Computed values

| Crystal | Space group | System | Functional | Remark | Result | measured |
|---|---|---|---|---|---|---|
| Cu2InGaO4 | Pmma | Hg_Ga center, 1 of 4 replaced | PBEsol | doubtful: the moment doesn't fit the electron count, so bands are partly filled on this k-mesh | net spin moment of the cell 0.890 μB; largest spin moment on one atom 0.074 μB | - |
| MgZnCl4 | - | freestanding sheet | r2SCAN+D3(BJ) | - | ionization energy 8.35 eV | - |
| CuInGeSe4 | I-4 | neutral Cu-on-In antisite, 35-atom cell, from the pure elements | PET-OMat-S+D3(BJ) (machine-learned potential) | - | formation energy 1.60 eV | - |
| B1 tantalum carbide | - | - | PBEsol | - | volume 11.0 Å³ per atom | volume 11.04 Å³/atom (diffraction) |